DFT results

| Compound | Space group | System | observed | Functional | Remark | V/N [Å³ per atom] |
|---|---|---|---|---|---|---|
| Ba3CaAg4Se2Te2F4 | I4mm, No. 107 | - | - | r2SCAN meta-GGA | - | 22.9 |
| Sr2MnReO6 | Fm-3m, No. 225 | at 8 GPa | - | DFT (PBEsol) | doubtful | 11.3 |
| CsHI2 | I4/mcm, No. 140 | - | - | DFT-LDA | - | 37.5 |
| NbRu7 | Fm-3m, No. 225 | - | - | SOGGA | - | 13.7 |
| Au2ZnSiSe2Te2 | C2 | - | - | r2SCAN meta-GGA | - | 26.4 |
| tetragonal yttrium disilicide | - | +3.6% biaxial strain in the (001) plane | unstrained YSi2 (P6/mmm): volume 17.71 Å³/atom (diffraction) | DFT-LDA | - | 18.6 |
| Pb2Zr3O8 | C2/m, No. 12 | - | - | r2SCAN meta-GGA | - | 16.0 |
| Ca6MoWO12 | R-3, No. 148 | +3% uniaxial strain along [11-20] | - | DFT (PBEsol) | - | 13.9 |
| ilmenite-type zinc metagermanate | R-3, No. 148 | - | - | r2SCAN meta-GGA | - | 9.9 |
| MnCoAl2 | P4/mmm, No. 123 | - | - | PET-OMat-S (machine-learned potential) | - | 12.2 |
| AgAuIn4 | P-6m2, No. 187 | - | - | r2SCAN meta-GGA | - | 22.9 |
| tetragonal lanthanum oxide fluoride | - | - | volume 16.32 Å³/atom (diffraction) | HSE06 hybrid DFT | - | 16.1 |
| CdCr2VO6 | R3, No. 146 | R3 order with 12% unlike pairs | - | DFT (PBEsol) | - | 10.2 |
| Ti3TaCd2C2 | P3m1, No. 156 | - | - | GAM | - | 15.3 |
| YPdSb2 | P4/nmm | - | - | SevenNet-l3i5 (machine-learned potential) | - | 23.8 |
| La2Au4Zn2AlGa | C222 | - | - | r²SCAN+SOC | - | 20.8 |
| Si5Ge4Sn | Imm2, No. 44 | at 6 GPa | - | HSE06 hybrid DFT | - | 21.0 |
| Al4CO4 | Cmc21 | +1% uniaxial strain along [100] | unstrained Al4CO4 (Cmc21): volume 12.46 Å³/atom (diffraction) | DFT (PBEsol) | - | 12.5 |
| MnNi3Pd | I4mm, No. 107 | - | - | DFT (PBEsol) | - | 11.7 |
| CoNi3GeSi3 | R3 | +3% biaxial strain in the (0001) plane | - | HSE06 hybrid DFT | - | 11.6 |
| VNi3Si2 | P-6m2, No. 187 | - | - | r2SCAN meta-GGA | - | 11.5 |
| BaMnZnF6 | P312, No. 149 | - | - | DFT (PBEsol) | - | 16.0 |
| SrNiIn | Pnma, No. 62 | - | - | r2SCAN meta-GGA | - | 23.2 |
| Al2Se3S2 | Cm | - | - | DFT (PBEsol) | - | 22.2 |